Computed values

[HSE06] Au₄Sr₄AsP₃ (Imm2): theoretical band gap = 0.58 eV
[HSE06] ordered chalcopyrite SnZnP₂: theoretical band gap = 1.68 eV [measured: band gap 1.45 eV (298 K)]
[HSEsol] TiIrPt2 (P4/mmm): theoretical band gap = 0.00 eV
[r2SCAN] Sn₂Bi₂O₇ (C2/m), P = 12 GPa: theoretical band gap = 2.17 eV [measured: Sn2Bi2O7 (phase not stated) at ambient pressure: optical gap 2.75 eV (Tauc plot, hydrothermal powder, UV-vis diffuse reflectance)]
[PBEsol] Ga₂InAsSb₂ (P3m1), -3.6% equibiaxial strain in (0001), other strain components zero: theoretical band gap = 0.00 eV
[r2SCAN] Rb2NaInF6 (I4/m), +1.2% biaxial strain in the (110) plane (remark: doubtful): theoretical band gap = 6.39 eV
[HISS] Pb2CdSnSe4 (P2/m): theoretical band gap = 0.00 eV
[r2SCAN] tetragonal HfSrO₃, (100) in-plane biaxial strain of +3%: theoretical band gap = 4.28 eV [measured: unstrained HfSrO3 (cubic perovskite, Pm-3m): band gap 6.1 eV]
[r²SCAN+D3(BJ)] fluorite CaF₂, starting from the CaF2 prototype: theoretical band gap = 7.92 eV [measured: band gap 12.0 eV (fluorite)]
[HSE06] Pd₂Nb₅Hf (Immm), (100) in-plane biaxial strain of +1%: theoretical band gap = 0.00 eV
[HSE06] MoZrHfTe₆ (P3m1): theoretical band gap = 0.00 eV
[HSE06] Ga4As3P (Amm2): theoretical band gap = 1.28 eV [measured: Ga4As3P (alloy, F-43m): band gap 1.72 eV (film, photoluminescence)]
[LDA] NaC₂Se₂ (C2/m): theoretical band gap = 0.75 eV
[HSE06] Al₂Ga₄HgAgY₂ (C222): theoretical band gap = 0.00 eV
[PBEsol] YAg₂RbCl₆ (R3̄), lattice parameters set to KAg₂YCl₆ values: theoretical band gap = 3.10 eV
[HSE06] Ru2N (R-3m), at 8 GPa: theoretical band gap = 0.00 eV
[LDA] Cu₂ScInO₂Te₂ (P4mm), P = 5 GPa: theoretical band gap = 0.00 eV
[rVV10] MgBeGe₂As₄ (I4̄2m): theoretical band gap = 0.00 eV
[GW (G0W0@PBE)] Zn₂Li₂Na₂SeS₃ (Cm): theoretical band gap = 2.94 eV
[PBEsol] WRb₃S₄ (I4̄3m): theoretical band gap = 0.00 eV
[evGW0@r²SCAN] TlNa₂PS₄ (I4̄2m): theoretical band gap = 4.31 eV
[HLE16] In₂Na₂OSe₃ (C2), lattice parameters set to Na₂Ga₂OSe₃ values: theoretical band gap = 2.29 eV
[LDA] InCoSi (P2₁/m): theoretical band gap = 0.00 eV
[r²SCAN+rVV10] Ag2WTe4 (I-42m): theoretical band gap = 0.63 eV
[PBEsol+DMFT] CoWZrSi₂ (I4̄m2), (110) in-plane biaxial strain of +3%: theoretical band gap = 0.00 eV
[r2SCAN] SnNi₄Gd (Cmmm): theoretical band gap = 0.00 eV
[HSE06] KCl₂ (C2/m): theoretical band gap = 3.78 eV
[PBEsol] Al₂Sr₃O₆ (I4/mmm), (001) in-plane biaxial strain of +1.6%: theoretical band gap = 2.03 eV [measured: unstrained Al2Sr3O6 (Pa-3): band gap 6.3 eV]
[GW (G0W0@PBEsol)] PbCa₂SrSe₄ (P2/m): theoretical band gap = 3.03 eV
[HSE12s] CrGeS₂ (R3̄m), lattice parameters set to CrSnS₂ values: theoretical band gap = 0.00 eV
[PBEsol] 2H delafossite AlCuO₂, -4.5% uniaxial deformation along [11̄00]: theoretical band gap = 1.88 eV
[rSCAN] PdKRbBr₄ (Pmmm), [001]–[100] shear strain: +2.25%: theoretical band gap = 1.44 eV